Simulation summary

We ran PET-MAD-S 1.6 (machine-learned potential) on SrThF₆ (space group Fm-3m, no. 225) and found that its formation energy per atom is -4.32 eV/atom. We ran DFT (r2SCAN) on CsAcSe₂ (space group P6₃/mmc, no. 194) (-0.8% (11-20) biaxial strain) and found that its cell volume per atom is 38.5 A^3/atom. We ran DFT (r2SCAN) on Cd₂Hg₃S₃Se₂ (space group Imm2, no. 44) (+1.2% (001) biaxial strain) and found that its cell volume per atom is 27.3 A^3/atom. We ran SevenNet-0 (machine-learned potential) on ScAuTe₂ (space group R-3m, no. 166) and found that its second-order elastic constant C44 is 8.90 GPa and its Hill-averaged Poisson ratio is 0.358. When Sc₂OS (space group R-3m, no. 166) is calculated with SevenNet-l3i5 (machine-learned potential), the Voigt–Reuss–Hill shear modulus is 72.66 GPa, the modulus of elasticity (Hill average) is 181.4 GPa, the second-order elastic constant C11 is 197.7 GPa, the second-order elastic constant C12 is 57.44 GPa, the second-order elastic constant C13 is 88.52 GPa and the second-order elastic constant C33 is 227.6 GPa. When Ti4Ta4SiGe3 (space group Amm2) (-1.2% biaxial strain in the (100) plane) is calculated with DFT (PBEsol), the density of states within about 0.4 eV of the Fermi energy is 0.599 states/eV per atom, the E(ε) − E(0) is 5.936 meV per atom and the average in-plane stress (σxx + σyy)/2 (tensile > 0) is -4.902 GPa. We ran DFT-LDA on Y2NbVO8 (space group I-4m2) and found that its ΔE_mix vs. I41/amd YVO₄ and I41/amd YNbO₄ is 1.816 meV per atom. When skutterudite iridium triantimonide (-2.4% (111) biaxial strain) is calculated with DFT (r2SCAN), the cell volume per atom is 24.6 A^3/atom. As measured, unstrained IrSb3 (Im-3) has a volume of 24.73 Å³/atom (diffraction).